Simulation summary

At the r²SCAN+rVV10 level, the (001) face of MnK2F8 (Pnma) (remark: the crystal distorts in a learned potential) shows a CBM depth below vacuum (semi-local functional) of 8.03 eV and a semilocal ionization energy of 8.69 eV.

According to r2SCAN, the (110) face of Cr3Si-type PtMo3 has a vacuum work function of 4.21 eV.

According to RPA, on RPBE's structures, the (001) face of Ga5Zr3 (Cmcm) (sites: 1) has an E_ads(F) from the RPA of -1.82 eV.

According to r2SCAN, the (100) surface of SrRh3Sb2 (C2/m) has a surface energy of 1.04 J/m^2.

At the r2SCAN level, GdRb3Br6 (C2) shows a formation energy of -2.05 eV per atom.

According to r²SCAN+rVV10, ZrBaTe3 (Pnma) has a modulus of rigidity of 21 GPa and a Young modulus of 54 GPa.

According to r2SCAN, the (001) face of α-ThSi2-type LaSi2 (I41/amd) has a surface energy of 0.90 J/m^2.

At the HSE06 level, Zr9O2N4 (P-3c1) shows a calculated bandgap energy of 0.00 eV.

At the HSE06 level, SnPb3O8 (P3221) shows a calculated bandgap energy of 1.77 eV.

According to r²SCANh, Ti7Zn16PbO32 (C2) has a formation energy of -2.26 eV per atom.

At the r²SCAN+rVV10 level, the (110) face of luzonite Ga0.75Al0.25As shows a surface energy of 0.89 J/m^2.

At the HSE06 level, half-Heusler ZnLiAs (F-43m) shows a calculated minimum vertical gap between the valence and conduction bands of 1.59 eV. When ZnLiAs (F-43m) is measured, the band gap is 1.5 eV (direct).

At the r2SCAN level, Nb2MnBa3O9 (P-3m1) shows a magnetic moment of 0.00 μB/atom. Experiment gives it a saturation moment per atom of 0.3267 μB (polycrystal, in a saturating field, 1.5 K, dc magnetization up to 35 T).

According to r2SCAN, the (20-1) face of NbGa4O8 (C2/m) (remark: with the H2O split) has a H2O adsorption energy at a metal or metalloid cation site of -1.51 eV and a cation-site adsorption energy of H2O relative to that of NH3 of 0.08 eV.

According to HSE06 with spin-orbit coupling, chalcopyrite-type ZnSiP2 has a minimum direct gap minus fundamental gap from HSE06 with spin-orbit coupling of 0.00 eV and a decrease in the HSE06 bandgap on including SOC of 0.01 eV.

At the r²SCAN+U level, PdNi15Si8O32 (C2/m) shows a formation energy of -2.00 eV per atom.

According to r2SCAN, Os3Th7 (P63mc) (remark: another defect is cheaper) has a lowest formation energy of an A_B + B_A antisite defect pair of 4.06 eV.

At the HSEsol level, Cs10NbAsS8Cl4 (Imm2) shows a calculated bandgap energy of 3.55 eV.

At the r2SCAN level, Rh2LiAs (Fm-3m) shows a ρ of 9.41 g/cm³, a formation energy with respect to competing phases of -36 meV/atom, a cohesive energy of 4.40 eV per atom and a N(E_F) of 0.35 per eV per atom.

According to r²SCAN+rVV10, Tl7Er (Fm-3m) has a V/N of 27.2 Å³/atom.

According to r2SCAN, AuNi2Er2 (Cmmm) (spin-unpolarized) has a ρ of 11.77 g/cm³ and a N(E_F) of 0.674 per eV per atom.

According to G0W0 with the Bethe-Salpeter equation (from r²SCAN), MoGa2O6 (P42/mnm) has a calculated optical gap E_opt from G_0W_0 plus the Bethe-Salpeter equation of 1.77 eV, a lowest G₀W₀-BSE excitation energy at Q = 0 of 1.77 eV and a calculated E_b of the optical-gap exciton of 0.27 eV.

At the r2SCAN level, TbAu6Zn6 (Immm) shows a V/N of 16.7 Å³/atom.

At the HSE06 level, In2TeS4 (I4/m) shows a calculated minimum vertical gap between the valence and conduction bands of 2.71 eV.

At the r2SCAN level, Al6YPr (P-6m2) (remark: 4f moments left out) shows a magnetic moment of 0.00 μB/atom.

According to spin-polarised G₀W₀@r²SCAN, CuNa2F4 (P21/c) (start: r²SCAN) has a lowest empty d level relative to the conduction band minimum (G0W0 on top of r²SCAN) of 0.00 eV.

According to r²SCAN+rVV10, Pt2HgS3 (R-3m) has a modulus of rigidity of 11 GPa and a Young modulus of 30 GPa.

At the r2SCAN level, Ga6Cu6Y (Immm) shows a modulus of rigidity of 71 GPa and a Young modulus of 178 GPa.

At the HSE06 level, Ga2CaO4 (Fd-3m) shows a V/N of 11.7 Å³/atom. Experimentally, Ga2CaO4 (P21/c) has a volume of 13.29 Å³/atom (diffraction).

According to r2SCAN, the (100) face of WNb2B2 (P4/mbm) has a surface energy of 3.76 J/m^2.

At the r2SCAN level, the (111) face of η-Ni2Ti4O (slab: large) shows a DFT-r2SCAN CO adsorption energy of -3.424 eV.

At the r2SCAN level, V8Tc (R-3) (remark: the magnetic order is undecided) shows a max. atomic moment of 0.47 μB, a saturation magnetisation μ_0M_s of 0.13 T and an abs((N_↑ − N_↓)/(N_↑ + N_↓)) at E_F of 11 %.